We ran GGA-PBEsol on cubic CuNiYMg [F-43m] and found that its elastic constant C44 is 29.00 GPa, its Drude plasma energy (mean over directions) is 5.537 eV, its resistivity times mean free path, ρλ (mean over directions) is 9.451 10⁻¹⁶ Ω m², its Poisson's ratio (Hill average) is 0.348, its longitudinal speed of sound in a polycrystal is 4.624 km/s and its transverse speed of sound in a polycrystal is 2.233 km/s.

We ran GGA-PBEsol on rhombohedral Al3InP2As2 [R3m] ((0001) in-plane biaxial strain of +1%) and found that its volume is 23.2 Å³ per atom.

When Mg2HgZn2O5 [R3m] (at 3 GPa) is calculated with r²SCAN, the volume is 12.5 Å³ per atom.

We ran r²SCAN on ZrAuZn4 [P6/mmm] (+0.8% biaxial strain in the (11-20) plane) and found that its volume is 16.1 Å³ per atom.

When cubic Ni4CdSc [F-43m] (-1% strain applied along the [001] axis) is calculated with MACE-MPA-0 (machine-learned potential) (remark: without LO-TO splitting), the highest zone-center phonon frequency is 281 cm⁻¹.

We ran SCAN on tetragonal AgRh2MgB [P4/mmm] and found that its formation energy is -0.28 eV per atom.

We ran GGA-PBEsol on tetragonal TaAsO5 [P4/nmm] (-1.2% strain applied along the [110] axis) and found that its lowest optical phonon at the zone centre (negative if imaginary) is -73.49 cm⁻¹, its mean electronic relative permittivity is 4.383 and its long-wavelength refractive index (mean over directions) is 2.094.

When Cs2VI3F [Immm] is calculated with r²SCAN, the volume is 37.2 Å³ per atom.

We ran HSE on Rb4SeTe [R-3m] and found that its volume is 47.9 Å³ per atom.

When TiWMoIr [F-43m] is calculated with rMS-RPBEl, the formation energy is -0.34 eV per atom.

We ran HSE on trigonal NiIr2 [P-3m1] (+2% strain applied along the [11-20] axis) and found that its volume is 13.5 Å³ per atom.

We ran GGA-PBEsol on rhombohedral AlSc3O6 [R-3] and found that its lowest optical phonon at the zone centre (negative if imaginary) is 169.8 cm⁻¹, its mean electronic relative permittivity is 4.341, its long-wavelength refractive index (mean over directions) is 2.084 and its birefringence (extraordinary less ordinary index) is -0.015.

When trigonal Ti2S [P-3m1] is calculated with r²SCAN, the volume is 16.2 Å³ per atom. When Ti2S (Pnnm) is measured, the volume is 14.72 Å³/atom (diffraction).

We ran r²SCAN on tetragonal CdAs2 [I4122] ((110) in-plane biaxial strain of -3%) and found that its volume is 24.4 Å³ per atom.

When monoclinic Pb2AgBr5 [C2/c] is calculated with r²SCAN, the lowest optical phonon at the zone centre (negative if imaginary) is 18.62 cm⁻¹, the mean electronic relative permittivity is 5.457 and the long-wavelength refractive index (mean over directions) is 2.336.

When Sn2HfSiO8 [Cmm2] is calculated with MS2, the theoretical band gap is 2.46 eV.

When tetragonal NiLaBN [P4/nmm] is calculated with r²SCAN, the formation energy is -1.07 eV per atom.

We ran GGA-PBEsol on tetragonal MgTi2Hf [P4/mmm] and found that its elastic constant C44 is 54.77 GPa, its Poisson's ratio (Hill average) is 0.277, its longitudinal speed of sound in a polycrystal is 4.861 km/s, its transverse speed of sound in a polycrystal is 2.700 km/s and its elastic Debye temperature is 338.2 K.

When tetragonal Al5TaTi2 [I4/mmm] is calculated with PET-OMAD-S (machine-learned potential), the elastic constant C44 is 95.50 GPa, the Poisson's ratio (Hill average) is 0.251, the longitudinal speed of sound in a polycrystal is 6.229 km/s, the transverse speed of sound in a polycrystal is 3.591 km/s and the elastic Debye temperature is 474.8 K.

When rhombohedral WLu6O12 [R-3] is calculated with r²SCAN, the volume is 12.8 Å³ per atom.

When tetragonal SnPd5Si [P4/mmm] is calculated with r2SCAN+SOC, the formation energy is -0.61 eV per atom.

When SnS [I41md] is calculated with CHGNet 0.3.0 (machine-learned potential) (remark: without LO-TO splitting), the highest zone-center phonon frequency is 156 cm⁻¹.

When orthorhombic GaAlO2Cl2 [Pmm2] is calculated with optB88-vdW, the volume is 15.6 Å³ per atom.

We ran GGA-PBEsol on rhombohedral In4NAs3 [R3m] ((0001) in-plane biaxial strain of -1.6%) (remark: without LO-TO splitting) and found that its highest zone-center phonon frequency is 487 cm⁻¹.

We ran HSE on monoclinic NbScO4 [C2/m] and found that its theoretical smallest direct gap is 5.320 eV. Measurements on NbScO4 (monoclinic wolframite-type, P2/c) find a band gap of 4.8 eV (powder, UV-vis diffuse reflectance).

We ran GGA-PBEsol on orthorhombic Zr3La [Pmm2] and found that its bulk modulus is 62 GPa.

We ran OFR2 on HfSn2GeO8 [C2/m] (on the lattice of HfTi2GeO8) and found that its theoretical smallest direct gap is 3.062 eV.

When trigonal AlSiTe3 [P-31m] is calculated with r2SCAN+rVV10, the volume is 29.2 Å³ per atom.

When rhombohedral GaCo3Sc2 [R-3m] is calculated with r²SCAN (remark: without LO-TO splitting), the highest zone-center phonon frequency is 342 cm⁻¹.

When monoclinic In3MgBa2 [Cm] (external pressure of 1.5 GPa) is calculated with HSE, the density of states within about 0.2 eV of the Fermi level is 0.412 states/eV per atom.

When tetragonal Li2ClBr [P-4m2] (external pressure of 2 GPa) is calculated with r²SCAN, the lattice constant a is 3.922 Å, the lattice constant c is 5.472 Å, the density is 2.549 g/cm³, the mean distance to the nearest neighbour is 2.362 Å, the shortest distance from Br to its first shell of neighbours is 2.454 Å and the longest distance from Br to its first shell of neighbours is 2.454 Å.

We ran GGA-PBEsol on La6MoO12 [R-3] (+1.5% biaxial strain in the (10-10) plane, other dimensions held) and found that its energy relative to the unstrained cell is 6.205 meV/atom and its mean in-plane stress, positive in tension is 4.077 GPa.